Simulation summary

V2IrRh (space group Cmmm), 1 + 1 superlattice by PBEsol → volume 13.3 Å³/atom
TiRh4ZnCdAl (space group P4/mmm), 1 + 1 superlattice by r²SCAN → volume 14.4 Å³/atom
Ca6Mg2CN (space group P4/mmm), 1 + 1 superlattice by PBEsol → volume 25.4 Å³/atom
Zr3Ti3CN2 (space group P31m), 1 + 1 superlattice by HSE06 (remark: doubtful) → volume 14.5 Å³/atom
3R-TaS2 by SCAN+rVV10 → volume 19.5 Å³/atom; vs lab value: TaS2 (Fmm2): volume 35.06 Å³/atom (diffraction)
FrCsPtH2 (space group P4/mmm), 2 + 2 superlattice by vdW-DF2 → volume 29.6 Å³/atom
ordered Sr0.5Ca0.5Pd2Al (space group Pmm2), 1 + 1 superlattice by PBEsol → volume 20.7 Å³/atom
CdI2-type GeS2 by HSE06+D3 → volume 20.0 Å³/atom; vs lab value: GeS2 (I-42d): volume 22.88 Å³/atom (diffraction)
BaCdBiH (space group P4/nmm) by r²SCAN → volume 26.5 Å³/atom
NbAsP (space group Cm) by PET-OMAD-S (machine-learned potential) → volume 16.7 Å³/atom
VMoB3 (space group Amm2), 1 + 1 superlattice by HSE06 → volume 8.7 Å³/atom
TlSnBi (space group P3m1) by PBEsol → volume 28.8 Å³/atom
Sn4S5Se2Te (space group P3m1) by r²SCAN+D3(BJ) → volume 24.9 Å³/atom
PdRu (space group P-3m1), 4 + 4 superlattice by HSE06 → volume 14.0 Å³/atom
Ba3SSe2 (space group P-3m1) by PBEsol → volume 34.2 Å³/atom
FeRuAl2 (space group P4/mmm) by HSE06 (remark: doubtful) → volume 13.1 Å³/atom
LaYAl2O6 (space group P4/mmm), 1 + 1 superlattice by SevenNet-l3i5 (machine-learned potential) → volume 10.7 Å³/atom
Ba2GaNbO6 (space group Fm-3m) by PBEsol → volume 12.9 Å³/atom
CaCe3Se4 (space group Cmmm) by PET-OMat-S (machine-learned potential) → volume 26.5 Å³/atom
PtPdNiAl (space group Pmmm) by PET-OMat-S (machine-learned potential) → volume 13.7 Å³/atom
ordered CdSe0.25Te0.75 (space group P3m1) by SevenNet-l3i5+D3(BJ) (machine-learned potential) → volume 33.3 Å³/atom
Au2NiGa (space group I4/mmm) by PBEsol → volume 14.7 Å³/atom
FeN2 (space group Pnnm) by PET-OMat-S (machine-learned potential) → volume 7.7 Å³/atom
Ge2SnPbC2 (space group Pmm2), 2 + 2 superlattice by PBEsol (remark: doubtful: the cells may differ in a second way, such as a distortion that only some of them made, so their differences needn't come from the stated change) → volume 19.5 Å³/atom
RhAl2Cu2 (space group P4/n), 2 + 2 superlattice by MACE-MPA-0 (machine-learned potential) → volume 13.4 Å³/atom
Rb2CuAuC4 (space group P4/mmm), 1 + 1 superlattice by r²SCAN → volume 25.6 Å³/atom
Cu2TlInSe4 (space group I-4), 1 + 1 superlattice by PBEsol → volume 24.5 Å³/atom
Sc4Hf2TlIn (space group P4/mmm), 1 + 1 superlattice by PET-OMat-S (machine-learned potential) → volume 23.1 Å³/atom
MoCo4Pt (space group F-43m) by PET-OMat-S (machine-learned potential) → volume 12.1 Å³/atom
Co2InS2 (space group I4/mmm) by MS-PBEl → volume 17.4 Å³/atom
Nb2Ta2Co6AgIr (space group R3m), 1 + 1 superlattice by HSE06 → volume 13.6 Å³/atom
Co2NiAl (space group Fm-3m) by SevenNet-0 (machine-learned potential) → volume 11.3 Å³/atom